Simulation summary

compound; space group; system; theory; calculated band gap [eV]; expt.
LiHfPtIn; F4̄3m; -; B1WC; 1.73; -
CsAuF6; R-3; -; DFT (LDA); 2.32; -
Ta₂Sn; I4/mmm; -; hybrid DFT (HSE06); 0.00; -
W₂IrCu; I4/mmm; -; HSE12s; 0.00; -
CuAl2-type AgIn₂; -; -1% biaxial strain in the (001) plane; hybrid DFT (HSE06); 0.00; unstrained AgIn2 (C16, I4/mcm): band gap = 0 eV (a metal, no gap)
wurtzite GaN; -; -; DFT (LDA); 1.94; band gap = 3.4 eV (wurtzite, optical)
V₄ZnAlN₂; P6̄m2; -; hybrid DFT (HSE06); 0.00; -
TlAlS₂; I4̄m2; -; hybrid DFT (HSE06); 2.30; -